Calculated properties

rVV10 gives Re₂SSeTe₂ [R3m] an average DOS within approximately ±0.2 eV of the Fermi level of 0.913 states/eV per atom, a spin polarization ratio near the Fermi energy of 29.23 %, a second-order elastic constant C11 of 49.59 GPa, a second-order elastic constant C12 of 50.80 GPa, a second-order elastic constant C13 of 28.24 GPa and a second-order elastic constant C33 of 53.57 GPa.

N12 predicts that Y3Au [Cmcm] has an average DOS within approximately ±0.2 eV of the Fermi level of 1.398 states/eV per atom.

Experimentally, Ca2FeMoO6 (P21/c) has an ordered moment of 4 μB (for Fe, neutron diffraction). DFT-PBEsol predicts that Ca₂FeMoO₆ [P4/mmm] (remark: doubtful) has an average DOS within approximately ±0.2 eV of the Fermi level of 0.336 states/eV per atom, a spin polarization ratio near the Fermi energy of -20.26 % and a maximum local spin moment of 3.074 μ_B.

WC predicts that MnFePtNi [P4mm] (remark: not the ground state) has an average DOS within approximately ±0.2 eV of the Fermi level of 1.256 states/eV per atom, an average vF of 2.230 10⁵ m/s, a spin polarization ratio near the Fermi energy of -67.88 % and a maximum local spin moment of 3.315 μ_B.